Simulation summary

According to rev-vdW-DF2, tungstenite (WS2) (No. 194) (remark: without LO-TO splitting) has a highest zone-center phonon frequency of 430 cm-1. In experiments on it, the highest zone-centre phonon is 438.3 cm⁻¹ (powder, 300 K, infrared reflectance).
At the PBEsol level, trigonal Ga2AlN3 (No. 156) (P = 20 GPa) (remark: without LO-TO splitting) shows a highest zone-center phonon frequency of 830 cm-1.
According to PET-OMAD-S (machine-learned potential), tetragonal Na2HgSiS4 (No. 121) (remark: without LO-TO splitting) has a highest zone-center phonon frequency of 523 cm-1.
According to r2SCAN, tetragonal Cd4Co (No. 87) (+2.25% equibiaxial strain in (001)) (remark: doubtful; without LO-TO splitting) has a highest zone-center phonon frequency of 218 cm-1.
According to SevenNet-l3i5 (machine-learned potential), YNiZn4 (R3m) (remark: without LO-TO splitting) has a highest zone-center phonon frequency of 282 cm-1.
According to SevenNet-0 (machine-learned potential), monoclinic CuAs3O8 (No. 12) (remark: without LO-TO splitting) has a highest zone-center phonon frequency of 863 cm-1.
At the PBEsol level, rhombohedral Cs3Rb2AgSb2 (No. 166) (remark: without LO-TO splitting) shows a highest zone-center phonon frequency of 183 cm-1.
At the PBEsol level, zinc-blende InSb (F-43m) (at 3 GPa) (remark: without LO-TO splitting) shows a highest zone-center phonon frequency of 188 cm-1. Experiment gives InSb (F-43m) at ambient pressure a highest zone-centre phonon of 179.5 cm⁻¹ (300 K, THz-TDS and far-FTIR reflectivity).
According to PBEsol, orthorhombic Ge3TiO8 (No. 47) (remark: without LO-TO splitting) has a highest zone-center phonon frequency of 819 cm-1.
According to LDA, cubic Sr4S3Se (No. 221) (remark: without LO-TO splitting) has a highest zone-center phonon frequency of 209 cm-1.
According to PET-MAD-S 1.6 (machine-learned potential), Rb2Ca2AsSb (P4mm) (remark: without LO-TO splitting) has a highest zone-center phonon frequency of 212 cm-1.
At the r2SCAN level, orthorhombic MoNi5 (No. 65) (remark: without LO-TO splitting) shows a highest zone-center phonon frequency of 271 cm-1.
At the PET-OMat-S (machine-learned potential) level, AgBi3S6 (P-1) (-1.6% uniaxial strain along [010]) (remark: without LO-TO splitting) shows a highest zone-center phonon frequency of 315 cm-1.
According to vdW-DF2, orthorhombic MgLiVO4 (No. 63) (P = 2.5 GPa) (remark: without LO-TO splitting) has a highest zone-center phonon frequency of 869 cm-1.
According to HSE12, Sr2CuO3 (Immm) (+2.4% biaxial strain in the (001) plane) (remark: without LO-TO splitting) has a highest zone-center phonon frequency of 518 cm-1.
At the HSE06 level, trigonal ZrCo2P2 (No. 164) (remark: without LO-TO splitting) shows a highest zone-center phonon frequency of 421 cm-1.